DFT results

At the HSE06 level, hexagonal MoS6Se2W3 in P-6m2, No. 187 shows a theoretical largest energy gap near the Fermi level of 0.525 eV and a theoretical occupied-unoccupied gap of 0.525 eV.
According to GW (G0W0@r2SCAN), AgAlGeSe4 in I-4 has a theoretical largest energy gap near the Fermi level of 2.492 eV and a theoretical occupied-unoccupied gap of 2.492 eV. In the lab, AgAlGeSe4 (phase not stated) shows an optical gap of 2.02 eV (298 K).
According to r2SCAN, Ca substituting for Ag in delafossite AgInO2 in R-3m (1 in 7) has a theoretical largest energy gap near the Fermi level of 0.870 eV and a theoretical occupied-unoccupied gap of 0.000 eV. Experiment gives undoped AgInO2 (R-3m) an optical gap of 1.9 eV (optical onset).
At the HSE06+D3(BJ) level, monoclinic HfS2Se2Ti in C2/m, No. 12 shows a theoretical largest energy gap near the Fermi level of 0.364 eV and a theoretical occupied-unoccupied gap of 0.364 eV.
According to DD-RSH-CAM, orthorhombic BeI4Zn in I222, No. 23 has a theoretical largest energy gap near the Fermi level of 5.668 eV and a theoretical occupied-unoccupied gap of 5.668 eV.
According to HSE06+D3(BJ), a Zr_Nb center in monoclinic niobium(V) iodide in P21/c, No. 14 (12.5% Zr substitution) has a theoretical largest energy gap near the Fermi level of 0.986 eV and a theoretical occupied-unoccupied gap of 0.000 eV. In experiments on undoped NbI5 (phase not stated), the band gap is 1.0 eV.
According to HSE06, a Zr_Ti center in rhombohedral Li2O6TeTi in R3, No. 146 (substituted fraction x = 1/4) has a theoretical largest energy gap near the Fermi level of 4.055 eV and a theoretical occupied-unoccupied gap of 4.055 eV. As measured, undoped Li2O6TeTi (Pnn2) has a band gap of 3.67 eV.
According to HSE06, Pt substituting for Pd in half-Heusler ZrPdGe in F-43m (1 in 16) has a theoretical largest energy gap near the Fermi level of 0.870 eV and a theoretical occupied-unoccupied gap of 0.870 eV.